First-principles data

Zn4SSe3 in P3m1, -1.5% biaxial strain in the (0001) plane by RS-DDH => calculated E_g^dir 2.656 eV
CuHg2BS4 in I-4, +1.5% uniaxial strain along [100] by r2SCAN => calculated E_g^dir 0.364 eV
InAl3Sb2As2 in Cm, +0.8% biaxial strain in the (010) plane by r2SCAN => calculated E_g^dir 0.300 eV
Ba2BiNbO6 in C2/m, +0.8% uniaxial strain along [001] by HSE06 => calculated E_g^dir 3.096 eV [experiment: Ba2BiNbO6 (double perovskite, R-3): smallest direct gap 3.24 eV (film, UV-vis transmission and reflection)]
AgSbF6 in R-3, at 12 GPa by AK13 => calculated E_g^dir 2.453 eV
In2GaAl3As6 in P31m by evGW0@PBEsol => calculated E_g^dir 1.537 eV
bct Si in I4/mmm, +0.75% uniaxial strain along [001] by HSE06 => calculated E_g^dir 0.822 eV [experiment: unstrained Si (phase not stated): smallest direct gap 3.4 eV (4.2 K, at Γ point)]
Hg3ZnSTe3 in R3m, +2.4% biaxial strain in the (11-20) plane by MVS => calculated E_g^dir 1.065 eV
SrGaAlTe4 in P4/nbm, on the lattice of BaGaAlTe4 by DD-r2SCANH+SOC => calculated E_g^dir 1.883 eV
Sc2BAlN4 in P3m1 by rSCAN => calculated E_g^dir 2.985 eV
half-Heusler YPdSb in F-43m by MS1 => calculated E_g^dir 1.106 eV
MgCdZnS3 in P6_3mc by HSE06 => calculated E_g^dir 2.885 eV